Within AM05, orthorhombic VZr$_{2}$N$_{3}$ [Immm] is found to have a magnetization M of 0.22 μB/atom. Within PBEsol+SOC, cubic GaAu$_{2}$Mn [Fm$\bar{3}$m] (+2.4% uniaxial strain along [110]) is found to have a magnetization M of 0.99 μB/atom. IrNi [Pm-3m] (on the lattice of IrAl) was studied in WC, where its magnetization M equals 0.00 μB/atom. trigonal Al$_{2}$Ru$_{7}$ [P$\bar{3}$m1] (on the lattice of Fe7Al2) was studied in HSE03, where its magnetization M equals 0.29 μB/atom. Within WC, quaternary Heusler AlNiCoMn is found to have a magnetization M of 1.17 μB/atom. When AlNiCoMn (alloy, Pm-3m) is measured, the saturation moment per atom is 1.225 μB (magnetometry). Mg4MnSe2Te3 [Imm2] (on the lattice of Cd4MnSe2Te3) was studied in PBEsol, where its magnetization M equals 0.50 μB/atom. CsCoO2 [P4/nmm] was studied in HSE06 (remark: not the ground state), where its magnetization M equals 1.00 μB/atom. tetragonal MoK$_{2}$Cl$_{4}$Br$_{2}$ [I4/mmm] was studied in HISS, where its magnetization M equals 0.22 μB/atom. Within BEEF-vdW, orthorhombic PbCr$_{5}$ [Cmmm] (on the lattice of V5Pb) (remark: doubtful) is found to have a magnetization M of 0.45 μB/atom. trigonal Rh$_{2}$CaO$_{6}$ [P$\bar{3}$1m] was studied in HSE06, where its magnetization M equals 0.44 μB/atom. rhombohedral NiBa$_{3}$O$_{4}$ [R$\bar{3}$c] (-1.2% uniaxial strain along [11-20]) was studied in r2SCAN, where its magnetization M equals 0.25 μB/atom. Within HSE06, tetragonal Al$_{4}$NiCuRh$_{6}$ [I4/mmm] is found to have a magnetization M of 0.15 μB/atom. LaNiBi [P63/mmc] (on the lattice of LaNiSb) was studied in PBEsol, where its magnetization M equals 0.00 μB/atom. Within r2SCAN, L10 IrMn [P4/mmm] (+1.5% uniaxial strain along [001]) is found to have a magnetization M of 0.00 μB/atom. tetragonal NiFe$_{2}$Mn$_{2}$ [I4mm] was studied in r2SCAN, where its magnetization M equals 2.81 μB/atom. Within rVV10+U, rhombohedral FeLiF$_{6}$ [R$\bar{3}$] (on the lattice of LiOsF6) is found to have a magnetization M of 0.38 μB/atom.